Simulation summary

We ran DFT-LDA on Sn₂HF in P4̄m2 (at 6 GPa) and found that its mean atomic volume is 16.1 Å3/atom.
We ran PET-OMAD-S (machine-learned potential) on Y₆AlC₂Pb in P4/mmm and found that its mean atomic volume is 22.8 Å3/atom.
We ran GGA-PBEsol on wurtzite magnesium telluride (+2% biaxial strain in the (0001) plane) and found that its mean atomic volume is 34.6 Å3/atom. Experiment gives unstrained MgTe (P63mc) a volume of 33.00 Å³/atom (diffraction).
We ran rigid-ion Morse (force field) on ordered Mg₀.₅Zn₀.₅O in C2/m (at 2.5 GPa) and found that its mean atomic volume is 9.2 Å3/atom.
When STO in Imma (-1.5% uniaxial strain along [100]) is calculated with CHGNet 0.3.0 (machine-learned potential), the mean atomic volume is 12.2 Å3/atom. As measured, unstrained SrTiO3 (Pm-3m) has a volume of 11.91 Å³/atom (diffraction).
When Y₃Al₅N₈ in Cmm2 is calculated with PET-MAD-S 1.6+D3(BJ) (machine-learned potential), the mean atomic volume is 10.7 Å3/atom.
When trinickel silicide in Pm3̄m (+2% biaxial strain in the (001) plane) is calculated with r2SCAN meta-GGA, the mean atomic volume is 10.6 Å3/atom.
When AgH4SbO4 in P2/m is calculated with SevenNet-l3i5+D3(BJ) (machine-learned potential), the mean atomic volume is 10.5 Å3/atom.
When LaLuTi2O6 in I-42m is calculated with r2SCAN meta-GGA, the mean atomic volume is 11.7 Å3/atom.
When TaNbCN in P-6 (+1% uniaxial strain along [0001]) is calculated with PET-OMat-S (machine-learned potential), the mean atomic volume is 12.0 Å3/atom.
We ran PET-OMAD-S (machine-learned potential) on Sn₂ZnSeTe₂ in P3̄m1 and found that its mean atomic volume is 26.4 Å3/atom.
We ran r2SCAN meta-GGA on HfTaV4N6 in P3m1 (-1.6% biaxial strain in the (10-10) plane) and found that its mean atomic volume is 9.5 Å3/atom.
We ran GGA-PBE on cesium hexafluoroarsenate in R3̄ and found that its mean atomic volume is 19.1 Å3/atom.
When Li₂AuSn in F4̄3m (at 1.5 GPa) is calculated with GGA-PBEsol, the mean atomic volume is 16.4 Å3/atom. When Li2AuSn (F-43m) at ambient pressure is measured, the volume is 16.68 Å³/atom (diffraction).
We ran PW91 on CdAg₂Ge in Fm3̄m and found that its mean atomic volume is 19.2 Å3/atom.
When cubic barium stannate in Pm3̄m (started as Amm2) is calculated with rigid-ion Morse (force field), the mean atomic volume is 14.0 Å3/atom. In experiments on it, the volume is 13.87 Å³/atom (diffraction).
We ran PBE+U on K₂Ni₂Nb₄O₁₃ in C2/m and found that its mean atomic volume is 14.2 Å3/atom.
When In3GaTe4 in I422 (+3% biaxial strain in the (110) plane) is calculated with DFT-LDA, the mean atomic volume is 30.4 Å3/atom.
When germanium-IV is calculated with PET-OMAD-S (machine-learned potential), the mean atomic volume is 20.9 Å3/atom. In experiments on Ge (Fd-3m), the volume is 22.63 Å³/atom (298 K, diffraction).
When Pd₆Ge₂Si in P6̄2m (P-62m order with 42% unlike pairs) is calculated with SevenNet-l3i5 (machine-learned potential), the mean atomic volume is 15.2 Å3/atom.
We ran vdW-DF-C09 on SnGeO2 in Imma and found that its mean atomic volume is 16.0 Å3/atom.
When CsRbPb₂Sn₂O₇ in P3 is calculated with GGA-PBEsol, the mean atomic volume is 22.1 Å3/atom.
When HfVO₄ in Pmc2₁ is calculated with DFT-LDA, the mean atomic volume is 16.8 Å3/atom.
We ran GGA-PBEsol on zinc-blende gallium antimonide (-1% biaxial strain in the (001) plane) and found that its mean atomic volume is 28.2 Å3/atom.
When HgZnAsI in P3m1 is calculated with PET-MAD-S 1.6+D3(BJ) (machine-learned potential), the mean atomic volume is 28.9 Å3/atom.
We ran DFT-LDA on Pb2ZrSnO6 in R3m (at 7.5 GPa) and found that its mean atomic volume is 13.2 Å3/atom.
We ran GGA-PBE on Hf₂VC₃ in C2/m (-2% uniaxial strain along [010]) and found that its mean atomic volume is 11.2 Å3/atom.
When Ta₃Nb₄Ru₇ in P4mm (+1.5% biaxial strain in the (001) plane) is calculated with GGA-PBE, the mean atomic volume is 16.2 Å3/atom.
We ran GGA-PBEsol on In2Ga2P3Sb in Amm2 and found that its mean atomic volume is 24.7 Å3/atom.
We ran Vashishta (force field) on 14H-silicon carbide (at 7.5 GPa) and found that its mean atomic volume is 10.0 Å3/atom. When SiC (P3m1) at ambient pressure is measured, the volume is 10.35 Å³/atom (diffraction).
When Pb₄Sb₂O in I4/mmm is calculated with SevenNet-l3i5 (machine-learned potential), the mean atomic volume is 29.3 Å3/atom.
When ordered Cd₀.₅Hg₀.₅S₀.₅Te₀.₅ in P3m1 is calculated with PET-OMat-S (machine-learned potential), the mean atomic volume is 31.6 Å3/atom.